Computed values

Task: estimate the r2SCAN+rVV10 result for Na2Ag2ThTe4 [C2/m].
Answer: shortest Ag–Te distance 2.82 angstrom, shortest Th–Te distance 3.13 angstrom and shortest Na–Te distance 3.18 angstrom

Task: estimate the r2SCAN shifted to the HSE06 gap result for Mg₂Pd₃O₈ [C2/m].
Answer: photon energy at which the direct absorption coefficient reaches 1 μm⁻¹ 2.89 eV, theoretical offset of the absorption onset above the band gap 0.18 eV, photon energy at which the direct absorption coefficient reaches 10 μm⁻¹ 3.19 eV, absorption coefficient at 589 nm from direct transitions 0.00 per μm and ideal solar cell efficiency for a 0.5 μm thick absorber with direct absorption only 5.5 %

Task: estimate the r2SCAN result for TaMn₂ [Fd3̄m] (remark: metallic, and in good metals electrons carry most of the heat).
Answer: bulk modulus divided by modulus of rigidity 1.35, longitudinal acoustic velocity 4.83 km s⁻¹, transverse elastic wave velocity v_t 2.95 km s⁻¹, average sound velocity 3.26 km s⁻¹, Debye temperature T_D 405 K and κ_ph,min 1.0 W/(m·K)
When TaMn2 (P63/mmc) is measured, the Debye temperature is 370 K (polycrystal, calorimetric, low-temperature).

Q: What does r2SCAN give for CeZn₁₁ [I4₁/amd]?
A: The lightness in the CIE L*a*b* color space is 85, the redness (a*) is 1, the colour coordinate b* is 0.00 and the C*_ab is 1.